First-principles data

| formula | space group | case | theory | remark | calculated band gap [eV] | measured |
|---|---|---|---|---|---|---|
| LaFeSi3 | I4mm | (100) surface plane, 6.2 Å slab | HISS | - | 0.00 | - |
| Ni4Cu3 | I4/mmm | (100) surface plane, 4.9 Å slab | HSE12s | - | 0.00 | - |
| PbCdSnSe3 | C2 | - | HSE06 | - | 0.34 | - |
| In2F3 | C2/m | (010) surface plane, 8.6 Å slab | r²SCAN | - | 1.59 | - |
| Ba2SrFeO6 | I4/m | - | HSE06 | - | 0.00 | - |
| TiNb2Si6 | C222 | - | HSE03 | - | 0.00 | - |
| Gd2CCl | R-3m | (11-20) surface plane, 7.3 Å slab | r²SCAN | - | 0.00 | - |
| SrZnO2 (strontium zinc oxide) | Pnma | (100) surface plane, 14.5 Å slab | HSE03 | doubtful: the cells may differ in a second way, such as a distortion that only some of them made, so their differences needn't come from the stated change | 2.16 | SrZnO2 (Pnma): band gap = 3.95 eV (nanostructure, optical absorption edge) |
| Rh2B | Pnma | (010) surface plane, 5.7 Å slab | vdW-DF-cx | - | 0.00 | - |
| BaMg5Ga2 | Immm | - | HSE06 | - | 0.00 | - |
| Ca3N2 | P-3m1 | - | HSEsol | - | 2.69 | Ca3N2 (α, anti-bixbyite, Ia-3): band gap = 1.55 eV |
| NbMoCo4 | P-3m1 | - | LDA+SOC | - | 0.00 | - |
| LaSe2 (lanthanum diselenide) | Immm | (100) surface plane, 8.6 Å slab | SCAN | - | 0.94 | LaSe2 (P21/c): band gap = 1.06 eV (film, optical transmission) |
| Ti4GeC2Bi | P-6m2 | (11-20) surface, 6.3 Å film | r2SCAN+SOC | - | 0.00 | - |
| CoGe2 (cobalt digermanide) | C2/m | (100) surface plane, 3.6 Å slab | HISS | - | 0.00 | bulk CoGe2 (phase not stated): band gap = 0 eV (metallic, no gap) |
| Ba2HgSb2 | Cmc21 | (100) surface plane, 9.7 Å slab | HSE06 | - | 1.35 | - |